Formula; Space group; System; Theory; Remark; Result; experiment
CaIr3B; No. 221; -; LDA (VWN); -; DOS within ~0.2 eV of EF 0.401 states/eV per atom; -
Sr2MgZn; P4mm; -; rVV10; doubtful: it relaxed to a cell whose proportions differ from the given one's by over 8%; "DOS within ~0.2 eV of EF 0.772 states/eV per atom; ⟨vF⟩ 4.071 10⁵ m/s"; -
Co2Ni2GePb; No. 99; -; PBEsol+SOC; -; "DOS within ~0.2 eV of EF 1.129 states/eV per atom; max. atomic spin moment ms 0.969 μ_B; magnitude of the largest atomic orbital magnetic moment 0.087 μ_B"; -
Ti2AgNiAl2; P-6m2; -; OFR2; -; DOS within ~0.2 eV of EF 0.909 states/eV per atom; -
Sc3PtO; No. 221; -; WC; -; DOS within ~0.2 eV of EF 1.191 states/eV per atom; -
SnSi2CGe2; No. 119; -; HSE06; doubtful; DOS within ~0.2 eV of EF 0.138 states/eV per atom; -
Ti2Rh6B; No. 225; -; r²SCAN+D3(BJ); -; DOS within ~0.2 eV of EF 0.550 states/eV per atom; -
Zr4CuGaC2; No. 187; cell parameters taken from Ti4CuGaC2; PBEsol; -; DOS within ~0.2 eV of EF 0.466 states/eV per atom; -
Cd2Ag3; No. 71; -; r2SCAN; -; DOS within ~0.2 eV of EF 0.252 states/eV per atom; -
HfAuAl; No. 194; cell parameters taken from NbAuAl; PBEsol; -; DOS within ~0.2 eV of EF 0.722 states/eV per atom; -
PdPtAgAl; No. 139; -; r2SCAN; -; DOS within ~0.2 eV of EF 0.259 states/eV per atom; -
Hf3TiIr4; No. 44; -1.5% isotropic strain within the (100) plane; r2SCAN; -; "DOS within ~0.2 eV of EF 0.628 states/eV per atom; E(ε) − E(0) 10.58 meV atom⁻¹; mean in-plane stress (negative in compression) -6.723 GPa"; -
HfGaS; No. 129; -; PBEsol; -; "DOS within ~0.2 eV of EF 0.374 states/eV per atom; free-carrier plasma energy averaged over all directions 4.830 eV; free-carrier plasma energy in the ab plane 5.786 eV; intraband plasma frequency ωp (E ∥ c) 1.742 eV; directionally averaged resistivity–mean free path product 15.61 10⁻¹⁶ Ω m²; bulk resistivity × MFP, basal plane 11.54 10⁻¹⁶ Ω m²"; -
TaMnIr2; I-4m2; -; PBEsol+SOC; not the ground state; "DOS within ~0.2 eV of EF 0.832 states/eV per atom; max. atomic spin moment ms 2.637 μ_B; magnitude of the largest atomic orbital magnetic moment 0.109 μ_B"; -
rutile VO2; No. 136; uniaxial strain ∥ [110]: +2%; BEEF-vdW; -; "DOS within ~0.2 eV of EF 0.545 states/eV per atom; spin polarization near the Fermi level 99.19 %; max. atomic spin moment ms 1.103 μ_B; E(ε) − E(0) 4.730 meV atom⁻¹; stress along the uniaxial loading direction (positive for tension) 7.678 GPa"; -
Nb2Mn; I4/mcm; -; r²SCAN+SOC; -; "DOS within ~0.2 eV of EF 1.038 states/eV per atom; max. atomic spin moment ms 2.247 μ_B; magnitude of the largest atomic orbital magnetic moment 0.011 μ_B"; -
Zr2TiRh3; P4/mmm; -; r²SCAN+SOC; -; DOS within ~0.2 eV of EF 0.921 states/eV per atom; -
TiVAl2; No. 139; -; HSE06; -; "DOS within ~0.2 eV of EF 0.408 states/eV per atom; ⟨vF⟩ 4.751 10⁵ m/s"; -
Y3Zn2Si; No. 123; -; r²SCAN+SOC; -; DOS within ~0.2 eV of EF 0.545 states/eV per atom; -
HfRePtSe6; P3m1; -; rVV10; -; "DOS within ~0.2 eV of EF 0.399 states/eV per atom; spin polarization near the Fermi level 56.37 %; max. atomic spin moment ms 0.799 μ_B"; -
TaNb2Mo3; No. 123; cell parameters taken from TaW2Mo3; MS-B86bl; -; DOS within ~0.2 eV of EF 0.553 states/eV per atom; -
Zr2InC; No. 166; -; PBEsol; -; "DOS within ~0.2 eV of EF 0.296 states/eV per atom; ⟨vF⟩ 5.248 10⁵ m/s; Voigt–Reuss–Hill shear modulus 81.53 GPa; isotropic Young's modulus in the Voigt–Reuss–Hill (VRH) scheme 201.5 GPa; second-order elastic constant C11 267.4 GPa; second-order elastic constant C12 62.57 GPa"; -
Pt2NiCuAl2; No. 160; -; rMS-RPBEl; -; DOS within ~0.2 eV of EF 0.528 states/eV per atom; -
AgIn2; Fm-3m; on the lattice of CuIn2; HSE12s; -; "DOS within ~0.2 eV of EF 0.272 states/eV per atom; ⟨vF⟩ 15.34 10⁵ m/s"; -
half-Heusler ErPtBi; -; cell parameters taken from ErPtSb; rVV10+U; -; "DOS within ~0.2 eV of EF 0.054 states/eV per atom; spin polarization near the Fermi level -8.44 %; max. atomic spin moment ms 3.022 μ_B"; -
Heusler MnCo2Si; No. 225; -; PBEsol; -; "DOS within ~0.2 eV of EF 0.305 states/eV per atom; ⟨vF⟩ 5.076 10⁵ m/s; spin polarization near the Fermi level 98.38 %; max. atomic spin moment ms 2.912 μ_B"; ordered moment = 3.6 μB (L21, for Mn)
Fe3Ge; No. 221; -; LDA; -; "DOS within ~0.2 eV of EF 0.937 states/eV per atom; ⟨vF⟩ 2.132 10⁵ m/s; spin polarization near the Fermi level -67.85 %; max. atomic spin moment ms 2.113 μ_B"; ordered moment = 2.2 μB (for Fe, by magnetisation measurements)
Zr2GaC; No. 194; -; HSE06; -; DOS within ~0.2 eV of EF 0.232 states/eV per atom; -
BaCoNiSb2; I-4m2; -; HSE06; doubtful: it relaxed to a cell whose proportions differ from the given one's by over 8%; "DOS within ~0.2 eV of EF 0.316 states/eV per atom; spin polarization near the Fermi level -10.25 %; max. atomic spin moment ms 1.964 μ_B"; -
In2Te; R-3m; at 6 GPa; r²SCAN+SOC; -; DOS within ~0.2 eV of EF 0.304 states/eV per atom; -
IrRu2; I4/mmm; on the lattice of IrPt2; r²SCAN+SOC; -; DOS within ~0.2 eV of EF 1.065 states/eV per atom; -
Y2AlAg; No. 225; -; r²SCAN+SOC; -; "DOS within ~0.2 eV of EF 0.614 states/eV per atom; ⟨vF⟩ 3.386 10⁵ m/s"; -